{"formula": "AlTaO4", "sg": "Cmcm", "xc": "DFT (PBEsol)", "V/N [Å^3/atom]": 11.9, "measured": "AlTaO4 (C2/m): volume = 11.73 Å³/atom (diffraction)"}
{"formula": "Hg3STe2", "sg": "P1", "xc": "r2SCANh", "calculated band gap [eV]": 1.90}
{"formula": "monoclinic Ag5Se2Cl", "sg": "No. 12", "xc": "mTASK", "direction-averaged hole mass mh (harmonic mean) [m₀]": 0.958}
{"formula": "Cs2NiF4", "sg": "I4/mmm", "xc": "DFT (PBEsol)", "V/N [Å^3/atom]": 18.0}